DFT results

PbSn₃O₈ (space group Immm, #71) / PBEsol / elastic Debye temperature: 448.5 K
B2 AgMg / r²SCAN / elastic Debye temperature: 287.1 K
AlB2-type NbB2 (space group P6/mmm) / PBEsol / elastic Debye temperature: 885.2 K; vs lab value: Debye temperature 720 K (300 K)
Zr₃YB₈ (space group P6/mmm, #191) / PET-OMAD-S (machine-learned potential) / elastic Debye temperature: 854.2 K
NiAs-type PtSb (space group P6₃/mmc, #194) / PBEsol / elastic Debye temperature: 203.8 K
NbAs (space group P6̄m2, #187) / LDA / elastic Debye temperature: 471.0 K; vs lab value: NbAs (Weyl semimetal phase, I41md): Debye temperature 450 K (single crystal, calorimetric, thermal relaxation calorimetry)
Al₂RhTi (space group P3m1, #156) / PBEsol / elastic Debye temperature: 437.9 K
TiSiC2 (space group P-4m2) / PBE / elastic Debye temperature: 692.3 K
TiHfCN (space group P4/mmm, #123) / r²SCAN / elastic Debye temperature: 682.0 K
defect chalcopyrite Ga₂HgS₄ (space group I4̄, #82) / PBEsol / elastic Debye temperature: 252.0 K
NbHfC₂ (space group P4/mmm, #123), (1,1) superlattice / PBEsol / elastic Debye temperature: 650.4 K
TaZrSi₂ (space group R3̄m, #166) / r²SCAN / elastic Debye temperature: 368.7 K
hexagonal close-packed Zr / PBE / elastic Debye temperature: 266.9 K; vs lab value: Debye temperature 290 K (compiled low-temperature limit)
TiCuAg (space group P3m1, #156) / PBEsol / elastic Debye temperature: 261.6 K
HfGeO₄ (space group Cmmm, #65) / PBEsol / elastic Debye temperature: 569.5 K
ordered Mg₀.₅Hg₀.₅S (space group P4̄m2, #115) / LDA / elastic Debye temperature: 213.0 K
ordered Si₀.₅Ge₀.₅ (space group Imm2, #44) / PET-OMAD-S (machine-learned potential) / elastic Debye temperature: 366.3 K
ordered AgBr₀.₅Cl₀.₅ (space group P4/mmm, #123) / optB88-vdW / elastic Debye temperature: 142.2 K
TiRhCoAl (space group P4mm) / PBEsol / elastic Debye temperature: 444.3 K
hcp Ag / PBEsol / elastic Debye temperature: 238.4 K; vs lab value: Ag (Fm-3m): Debye temperature 220 K (approximate, rounded value)
Mo₃Ti (space group P4/mmm, #123) / r²SCAN / elastic Debye temperature: 424.8 K
Al₂CuNi (space group P4/mmm, #123) / PBEsol / elastic Debye temperature: 490.6 K
RuSc (space group Pm3̄m, #221), at the lattice parameters of TiRu / PBEsol / elastic Debye temperature: 435.8 K
rock-salt LaS (space group Fm-3m) / r²SCAN / elastic Debye temperature: 312.5 K; vs lab value: Debye temperature 276 K (NaCl type, calorimetric, from specific heat at helium temperatures)
W₂VTa (space group P4/mmm, #123) / PBEsol / elastic Debye temperature: 305.4 K
WTaGe (space group P3m1, #156) / r²SCAN / elastic Debye temperature: 281.7 K
Cu (space group Fm3̄m, #225) / LDA / elastic Debye temperature: 406.6 K; vs lab value: Debye temperature 320 K (calorimetric)
TaZrGe₂ (space group P4/mmm, #123) / PBEsol / elastic Debye temperature: 319.6 K
NbTiN₂ (space group P6̄m2, #187) / r²SCAN / elastic Debye temperature: 785.1 K
In₂BAsSb₂ (space group I4̄m2, #119) / PBEsol / elastic Debye temperature: 234.7 K
W₂Ta (space group I4/mmm, #139) / PBEsol / elastic Debye temperature: 344.8 K
YScAl2N4 (space group R-3m) / PBEsol / elastic Debye temperature: 777.5 K